Simulation summary

| compound | space group | case | lab value | theory | remark | result |
|---|---|---|---|---|---|---|
| MnP-type ZrTe | Pnma | at 600 K | - | r2SCAN meta-GGA | metallic, and in good metals electrons carry most of the heat; by r2SCAN, their part is 9.1 W/(m K) at 300 K; the lattice part leaves out scattering by electrons, so may be too high | lattice thermal conductivity within one 100 nm grain (a) 3.4 W/(m K); lattice thermal conductivity within one 100 nm grain (b) 2.6 W/(m K); lattice thermal conductivity within one 100 nm grain (c) 2.2 W/(m K) |
| HgGa4As4S | R3m, #160 | - | - | HSE06 with spin–orbit coupling | - | undoped Seebeck coefficient (a, 600 K) -531 μV/K; undoped Seebeck coefficient (a, 900 K) -370 μV/K; undoped Seebeck coefficient (c, 600 K) -849 μV/K; undoped Seebeck coefficient (c, 900 K) -578 μV/K |
| Dy2O2Te | I4/mmm | - | - | HSE06 hybrid DFT | - | undoped conductivity over relaxation time (900 K) 0.00079 ×10¹⁸ per Ω m s |
| ordered Hf0.5Ti0.5O2 | P1, #1 | electrons | - | HSE06 with spin–orbit coupling | The electrons are so heavy that they may hop rather than move in bands, which the calculation assumes | Seebeck coefficient at 900 K (doping 1e+18 per cm³) -798 μV/K; Seebeck coefficient at 900 K (doping 1e+19 per cm³) -600 μV/K; Seebeck coefficient at 900 K (doping 1e+20 per cm³) -401 μV/K; Seebeck coefficient at 900 K (doping 1e+21 per cm³) -203 μV/K |
| ordered Ba1.5Ca0.5Sn | Ibam, #72 | - | - | r2SCAN meta-GGA | - | rms displacement along one axis at 298 K (Ba) 0.150 Å; rms displacement along one axis at 298 K (Ca) 0.125 Å; rms displacement along one axis at 298 K (Sn) 0.129 Å |
| InSbSe | Cm, #8 | electrons | - | r2SCAN with spin–orbit coupling | - | highest power factor over relaxation time (with a coefficient of at least 100 microvolt per K, 300 K) 2.1 ×10¹⁰ W/(m K² s); highest power factor over relaxation time (with a coefficient of at least 100 microvolt per K, 600 K) 28 ×10¹⁰ W/(m K² s) |
| TcBr3 | Pmmn | - | - | r2SCAN+rVV10 and PBEsol+U | - | static dielectric constant 6.1 |
| alpha-Sr2VO4 | I4/mmm | - | electronic permittivity = 5.93 (tetragonal K2NiF4-type, ceramic, 13 K, infrared reflectivity) | HSE06 hybrid DFT | - | electronic permittivity 4.36; refractive index 2.09; birefringence 0.006; reflectance below the gap 0.124; electronic polarisability 11.8 Å³ per formula unit |